r2SCAN gives Ag$_3$Cu$_2$ in P4/nmm a volume per atom of 15.0 Å³ per atom.
r2SCAN predicts that Hf$_2$PtNiSi$_2$ in R3m has a volume per atom of 17.3 Å³ per atom.
r2SCAN gives Zr2PdZn2 in P4/mbm a volume per atom of 17.7 Å³ per atom.
HSE06 predicts that YInGaN$_3$ in P2$_1$ has a volume per atom of 14.6 Å³ per atom.
PET-OMat-S (machine-learned potential) gives FeRh5Pt4 in P4/mmm (remark: not the ground state) a volume per atom of 14.4 Å³ per atom.
HSE06 gives KAuSe in Cmcm a volume per atom of 31.6 Å³ per atom. Measurements on it find a volume of 29.27 Å³/atom (diffraction).
r2SCAN predicts that Ti$_4$Mo$_3$ in C2/m has a volume per atom of 16.1 Å³ per atom.
r2SCAN+SOC predicts that Rb$_2$ZnAsH in P2$_1$/m has a volume per atom of 28.5 Å³ per atom.
r2SCAN gives Cs$_3$TlGa$_2$O$_6$ in C2/m a volume per atom of 15.9 Å³ per atom.
PBEsol gives LaRh$_6$In$_5$ in Cmmm a volume per atom of 17.1 Å³ per atom.
r2SCAN gives Mo$_3$Rh in Pm$\bar{3}$n a volume per atom of 15.3 Å³ per atom.
MACE-MPA-0 (machine-learned potential) predicts that RbNaCdO$_2$ in C2/c has a volume per atom of 19.0 Å³ per atom.
r2SCAN gives NiCu$_3$ in R$\bar{3}$m a volume per atom of 11.1 Å³ per atom.
r2SCAN predicts that Y$_2$RuNi in Fm$\bar{3}$m has a volume per atom of 19.4 Å³ per atom.
PBEsol gives ScNi$_8$P$_2$ in C2/m a volume per atom of 11.5 Å³ per atom.
LDA predicts that Hf$_2$PtSe$_4$S$_2$ in Cm has a volume per atom of 21.6 Å³ per atom.
r2SCAN gives ErAu$_2$Sn in I4/mmm a volume per atom of 21.2 Å³ per atom.
PET-MAD-S 1.6 (machine-learned potential) gives YZr3C2S2 in P3m1 a volume per atom of 16.3 Å³ per atom.
PBEsol predicts that TlAlPo$_2$ in I4/mcm has a volume per atom of 31.6 Å³ per atom.
r2SCAN+SOC predicts that LaCuSTe in P2$_1$/c has a volume per atom of 23.8 Å³ per atom. In experiments on it, the volume is 23.46 Å³/atom (153 K, diffraction).
N12 gives PtSn$_4$ in Ccce a volume per atom of 23.4 Å³ per atom. As measured, PtSn4 (Ccce) has a volume of 23.39 Å³/atom (diffraction).
PBEsol predicts that CoNiSi4 in Pmmn has a volume per atom of 12.6 Å³ per atom.
r2SCAN gives Al4PAsSb2 in Cm a volume per atom of 25.3 Å³ per atom.
r2SCAN gives Hf$_3$FeRh$_2$ in P4/mmm a volume per atom of 16.8 Å³ per atom.
r2SCAN predicts that Sc$_2$Ge$_2$Te$_5$ in Cm has a volume per atom of 29.4 Å³ per atom.
PET-OMAD-S+D3(BJ) (machine-learned potential) gives In$_3$AlSb$_3$As in Amm2 a volume per atom of 30.4 Å³ per atom.
SevenNet-l3i5+D3(BJ) (machine-learned potential) gives RhAl$_3$S$_6$ in R$\bar{3}$ a volume per atom of 16.9 Å³ per atom.
PBEsol predicts that Cd3Hg2S4Se in I-4m2 has a volume per atom of 25.6 Å³ per atom.
BEEF-vdW gives Co$_6$BSn$_2$ in Fm$\bar{3}$m a volume per atom of 12.1 Å³ per atom.
SevenNet-l3i5+D3(BJ) (machine-learned potential) predicts that zirconium disulfide in R$\bar{3}$m has a volume per atom of 22.4 Å³ per atom.
MACE-MPA-0 (machine-learned potential) gives BaSrO$_2$ in Cmmm a volume per atom of 26.2 Å³ per atom.
HSE06 predicts that K2PtSe2 in C2/m has a volume per atom of 27.4 Å³ per atom.